Task: estimate the SevenNet-0 (machine-learned potential) result for Heusler Cu2InSc (Fm-3m, no. 225).
Answer: mean atomic volume 16 Å^3/atom
Experimentally, it has a volume of 16.09 Å³/atom (diffraction).

Task: estimate the LDA result for AlB5N3P3 (Amm2, no. 38).
Answer: mean atomic volume 12 Å^3/atom

Task: estimate the PBEsol result for Ga3N2P (P3m1, no. 156).
Answer: mean atomic volume 14 Å^3/atom

Q: What does SevenNet-0 (machine-learned potential) give for monoclinic CoSb2 (P21/c) (-2.4% uniaxial strain along [100])?
A: The mean atomic volume is 20 Å^3/atom.

Task: estimate the PBEsol result for La4B2N5 (C2/m).
Answer: mean atomic volume 15 Å^3/atom

Q: What does MACE-MPA-0 (machine-learned potential) give for F2Fe (P4_2/mnm, no. 136)?
A: The mean atomic volume is 13 Å^3/atom.
When it is measured, the volume is 12.17 Å³/atom (diffraction).

Q: What does SCAN give for 3C-CSi (F-43m, no. 216) ((001)-plane biaxial strain: -1%)?
A: The mean atomic volume is 10 Å^3/atom.
In the lab, unstrained CSi (F-43m) shows a volume of 10.35 Å³/atom (diffraction).

Task: estimate the GFN1-xTB (tight binding) result for Al2As3Ga (P3m1, no. 156) ((0001)-plane biaxial strain: +2.4%).
Answer: mean atomic volume 23 Å^3/atom

Q: What does PET-OMat-S+D3(BJ) (machine-learned potential) give for Mo4S3Se3Te2 (P3m1)?
A: The mean atomic volume is 20 Å^3/atom.

Q: What does rev-vdW-DF2 give for CuPd2Sn (P-6m2, no. 187)?
A: The mean atomic volume is 18 Å^3/atom.

Q: What does PBE give for FeGa3Hf3Pd2 (P-6, no. 174)?
A: The mean atomic volume is 17 Å^3/atom.

Q: What does CHGNet 0.3.0 (machine-learned potential) give for BaCdAs2O7 (P-1) (+3% biaxial strain in the (001) plane)?
A: The mean atomic volume is 16 Å^3/atom.

Q: What does PBE+U give for CoCs2O3Sn (Pnma, no. 62)?
A: The mean atomic volume is 27 Å^3/atom.

Q: What does LDA give for AgCoInPd3 (P3m1, no. 156)?
A: The mean atomic volume is 15 Å^3/atom.

Task: estimate the PET-OMat-S (machine-learned potential) result for CHfN4Ti4 (R3m, no. 160) ((0001)-plane biaxial strain: -2.25%).
Answer: mean atomic volume 10 Å^3/atom

Q: What does PBEsol give for Mg2O6SiTi (R3, no. 146)?
A: The mean atomic volume is 9 Å^3/atom.